Computed values

| crystal | symmetry | functional | heat of formation [eV per atom] | experimental value |
|---|---|---|---|---|
| Hg4SiSe6 | Cc | r2SCAN+rVV10 | -0.32 | - |
| CoSn-type PtTl | - | r2SCAN+rVV10 | -0.15 | - |
| monoclinic Cu2TeS3 | Cc, #9 | r2SCAN+rVV10 | -0.14 | - |
| cubic TlReO4 | P213, #198 | r2SCAN meta-GGA | -1.64 | - |
| tetragonal YbSc2 | I4/mmm, #139 | r2SCAN meta-GGA | 0.09 | - |
| trigonal TiP2O6F2 | P-3m1, #164 | vdW-DF3-opt2 | -2.69 | - |
| MgCu2-type CeOs2 | - | r2SCAN meta-GGA | -0.23 | - |
| tetragonal SrRh2Sb2 | I4/mmm, #139 | DFT (PBEsol) | -0.65 | - |
| orthorhombic ZrVP | Pnma, #62 | r2SCAN meta-GGA | -1.22 | - |
| Y4GeS3 | R-3m | r2SCAN meta-GGA | -1.98 | - |
| monoclinic LiNbOF4 | C2, #5 | r2SCAN meta-GGA | -3.27 | - |
| monoclinic RbSn(CO3)F | Cm, #8 | r2SCAN meta-GGA | -1.87 | - |
| TaGe2 | P6222 | r2SCAN meta-GGA | -0.20 | - |
| tetragonal Sr2Sb | I4/mmm, #139 | r2SCAN meta-GGA | -1.05 | - |
| NaPd2Si2 | I4/mmm | r2SCAN meta-GGA | -0.49 | - |
| hexagonal TaMoTe2 | P-6, #174 | r2SCAN+rVV10 | -0.22 | - |
| CuCl | Fm-3m | r2SCAN+rVV10 | -0.47 | CuCl (nantokite, F-43m): formation enthalpy = -137.2 kJ/mol (298 K) |
| VSiP | P4/nmm | r2SCAN meta-GGA | -0.53 | - |
| Mg3Pt | I4/mcm | r2SCAN meta-GGA | -0.50 | Mg3Pt (P63cm): formation enthalpy = -215.6 kJ/mol, or -0.5586 eV/atom (powder, 298 K, solution calorimetry) |
| trigonal LiAs2O3I | P321, #150 | r2SCAN+rVV10 | -1.31 | - |
| ScSiTe3 | R-3 | r2SCAN+rVV10 | -0.80 | - |
| orthorhombic LiNiAs | Pnma, #62 | r2SCAN meta-GGA | -0.39 | - |
| hexagonal K2ZrH6 | P-62m, #189 | r2SCAN+rVV10 | -0.45 | - |
| monoclinic IrI2Cl | C2/m, #12 | r2SCAN+rVV10 | -0.37 | - |
| rhombohedral Na3HO | R-3m, #166 | rev-vdW-DF2 | -0.87 | - |
| rhombohedral RbKCeTeO6 | R3, #146 | r2SCAN+rVV10 | -2.17 | - |
| tetragonal CaCu2Si2 | I4/mmm, #139 | r2SCAN meta-GGA | -0.44 | - |
| Mg2Hg2Al | P3 | DFT (PBEsol) | -0.19 | - |
| monoclinic NaLi3Zn2Cl8 | P21/m, #11 | r2SCAN+rVV10 | -1.83 | - |
| D03 Fe3Ge | - | r2SCAN meta-GGA | -0.01 | - |
| tetragonal Sr2Au2O5 | P42/m, #84 | r2SCAN meta-GGA | -1.55 | - |
| tetragonal RbBr2F | P4/mmm, #123 | r2SCAN meta-GGA | -1.47 | - |